Computed values

## CdAl4P4S (I-4), temperature: 300
r2SCAN results
lattice thermal conductivity in its best direction at 300 K by the Boltzmann equation in r2SCAN: 12.92 W/(m K)
mean lattice thermal conductivity with one isotope of each element at 300 K by the Boltzmann equation in r2SCAN: 12.85 W/(m K)
share of the heat-carrying phonons' scattering that is by four-phonon collisions at 300 K by the Boltzmann equation in r2SCAN: 5.9 %
free path beyond which half of the heat is carried at 300 K by the Boltzmann equation in r2SCAN: 206.6 nm
lattice thermal conductivity along a at 300 K by the Boltzmann equation in r2SCAN: 12.92 W/(m K)
lattice thermal conductivity along b at 300 K by the Boltzmann equation in r2SCAN: 12.92 W/(m K)

## KNaSnSi₃As₆ (P-1)
r2SCAN results
lattice thermal conductivity in its best direction at 300 K by the Boltzmann equation in r2SCAN: 0.85 W/(m K)

## MgBeTe2 (I-42d)
r²SCAN+rVV10 results
lattice thermal conductivity in its best direction at 300 K by the Boltzmann equation in r2SCAN: 15.98 W/(m K)

## PdPtS₂ (I4₁22), temperature: 300
r2SCAN results
lattice thermal conductivity in its best direction at 300 K by the Boltzmann equation in r2SCAN: 39.06 W/(m K)
mean lattice thermal conductivity with one isotope of each element at 300 K by the Boltzmann equation in r2SCAN: 40.76 W/(m K)
share of the heat-carrying phonons' scattering that is by four-phonon collisions at 300 K by the Boltzmann equation in r2SCAN: 13.2 %
free path beyond which half of the heat is carried at 300 K by the Boltzmann equation in r2SCAN: 159.2 nm
lattice thermal conductivity along a at 300 K by the Boltzmann equation in r2SCAN: 39.06 W/(m K)
lattice thermal conductivity along b at 300 K by the Boltzmann equation in r2SCAN: 39.06 W/(m K)

## VO (Pmmn), temperature: 300, grain: 20
r2SCAN results
remark: without scattering by spins
lattice thermal conductivity in its best direction at 300 K by the Boltzmann equation in r2SCAN: 57.56 W/(m K)
mean lattice thermal conductivity with one isotope of each element at 300 K by the Boltzmann equation in r2SCAN: 48.09 W/(m K)
lattice thermal conductivity along a at 300 K by the Boltzmann equation in r2SCAN: 57.56 W/(m K)
lattice thermal conductivity along b at 300 K by the Boltzmann equation in r2SCAN: 49.19 W/(m K)
lattice thermal conductivity along c at 300 K by the Boltzmann equation in r2SCAN: 37.41 W/(m K)

## Mg5ZnSb4 (I212121)
r2SCAN results
lattice thermal conductivity in its best direction at 300 K by the Boltzmann equation in r2SCAN: 1.82 W/(m K)

## famatinite-type In₀.₂₅Ga₀.₇₅N, temperature: 300
r2SCAN results
lattice thermal conductivity in its best direction at 300 K by the Boltzmann equation in r2SCAN: 85.35 W/(m K)
mean lattice thermal conductivity with one isotope of each element at 300 K by the Boltzmann equation in r2SCAN: 94.22 W/(m K)
share of the heat-carrying phonons' scattering that is by four-phonon collisions at 300 K by the Boltzmann equation in r2SCAN: 4.0 %
free path beyond which half of the heat is carried at 300 K by the Boltzmann equation in r2SCAN: 250.9 nm
lattice thermal conductivity along a at 300 K by the Boltzmann equation in r2SCAN: 85.35 W/(m K)
lattice thermal conductivity along b at 300 K by the Boltzmann equation in r2SCAN: 85.35 W/(m K)
expt.: In0.25Ga0.75N (alloy, P63mc): thermal conductivity 2.8 W/(m K) (film, 608 nm, 295 K, time-domain thermoreflectance)

## c-BN, temperature: 300, grain: 2
r²SCAN+rVV10 results
lattice thermal conductivity in its best direction at 300 K by the Boltzmann equation in r2SCAN: 867.82 W/(m K)
mean lattice thermal conductivity with one isotope of each element at 300 K by the Boltzmann equation in r2SCAN: 1912.05 W/(m K)
share of the heat-carrying phonons' scattering that is by four-phonon collisions at 300 K by the Boltzmann equation in r2SCAN: 1.0 %
free path beyond which half of the heat is carried at 300 K by the Boltzmann equation in r2SCAN: 324.8 nm
lattice thermal conductivity along a at 300 K by the Boltzmann equation in r2SCAN: 867.82 W/(m K)
lattice thermal conductivity along b at 300 K by the Boltzmann equation in r2SCAN: 867.82 W/(m K)
expt.: thermal conductivity 760 W/(m K) (300 K)

## YZrO3 (C2)
r2SCAN results
lattice thermal conductivity in its best direction at 300 K by the Boltzmann equation in r2SCAN: 2.91 W/(m K)
share of the lattice thermal conductivity in r2SCAN at 300 K that is left in grains of 50 nm: 67 %

## cubic Mg₂Ge, temperature: 300
r2SCAN results
lattice thermal conductivity in its best direction at 300 K by the Boltzmann equation in r2SCAN: 10.22 W/(m K)
mean lattice thermal conductivity with one isotope of each element at 300 K by the Boltzmann equation in r2SCAN: 10.95 W/(m K)
share of the heat-carrying phonons' scattering that is by four-phonon collisions in r2SCAN at 300 K: 8 %
free path beyond which half of the heat is carried at 300 K by the Boltzmann equation in r2SCAN: 14.6 nm
lattice thermal conductivity along a at 300 K by the Boltzmann equation in r2SCAN: 10.22 W/(m K)
lattice thermal conductivity along b at 300 K by the Boltzmann equation in r2SCAN: 10.22 W/(m K)
expt.: thermal conductivity 6.28 W/(m K) (300 K, measured total)

## Be₄As₂Te (I-4m2), temperature: 300
r2SCAN results
lattice thermal conductivity in its best direction at 300 K by the Boltzmann equation in r2SCAN: 22.28 W/(m K)
mean lattice thermal conductivity with one isotope of each element at 300 K by the Boltzmann equation in r2SCAN: 19.16 W/(m K)
share of the heat-carrying phonons' scattering that is by four-phonon collisions at 300 K by the Boltzmann equation in r2SCAN: 14.5 %
free path beyond which half of the heat is carried at 300 K by the Boltzmann equation in r2SCAN: 51.4 nm
lattice thermal conductivity along a at 300 K by the Boltzmann equation in r2SCAN: 22.28 W/(m K)
lattice thermal conductivity along b at 300 K by the Boltzmann equation in r2SCAN: 22.28 W/(m K)

## CsMoBr₄ (P2₁/c), temperature: 300
r2SCAN results
remark: without scattering by spins
lattice thermal conductivity in its best direction at 300 K by the Boltzmann equation in r2SCAN: 0.35 W/(m K)
mean lattice thermal conductivity with one isotope of each element at 300 K by the Boltzmann equation in r2SCAN: 0.24 W/(m K)
lattice thermal conductivity along a at 300 K by the Boltzmann equation in r2SCAN: 0.18 W/(m K)
lattice thermal conductivity along b at 300 K by the Boltzmann equation in r2SCAN: 0.35 W/(m K)
lattice thermal conductivity along c at 300 K by the Boltzmann equation in r2SCAN: 0.16 W/(m K)

## AlSnPO₆ (P312), temperature: 300, grain: 20
r2SCAN results
lattice thermal conductivity in its best direction at 300 K by the Boltzmann equation in r2SCAN: 29.85 W/(m K)
mean lattice thermal conductivity with one isotope of each element at 300 K by the Boltzmann equation in r2SCAN: 30.80 W/(m K)
share of the heat-carrying phonons' scattering that is by four-phonon collisions at 300 K by the Boltzmann equation in r2SCAN: 1.7 %
free path beyond which half of the heat is carried at 300 K by the Boltzmann equation in r2SCAN: 103.2 nm
lattice thermal conductivity along a at 300 K by the Boltzmann equation in r2SCAN: 29.85 W/(m K)
lattice thermal conductivity along b at 300 K by the Boltzmann equation in r2SCAN: 29.85 W/(m K)

## Cu₂BeSiSe₄ (I-42m), temperature: 300
r2SCAN results
lattice thermal conductivity in its best direction at 300 K by the Boltzmann equation in r2SCAN: 8.72 W/(m K)
mean lattice thermal conductivity with one isotope of each element at 300 K by the Boltzmann equation in r2SCAN: 8.15 W/(m K)
share of the heat-carrying phonons' scattering that is by four-phonon collisions at 300 K by the Boltzmann equation in r2SCAN: 12.5 %
free path beyond which half of the heat is carried at 300 K by the Boltzmann equation in r2SCAN: 102.4 nm
lattice thermal conductivity along a at 300 K by the Boltzmann equation in r2SCAN: 8.72 W/(m K)
lattice thermal conductivity along b at 300 K by the Boltzmann equation in r2SCAN: 8.72 W/(m K)

## AgCu₂Sc₃Se₆ (P2/m)
r2SCAN results
lattice thermal conductivity in its best direction at 300 K by the Boltzmann equation in r2SCAN: 1.11 W/(m K)

## AgCdInS₃ (Cm)
r²SCAN+rVV10 results
lattice thermal conductivity in its best direction at 300 K by the Boltzmann equation in r2SCAN: 1.50 W/(m K)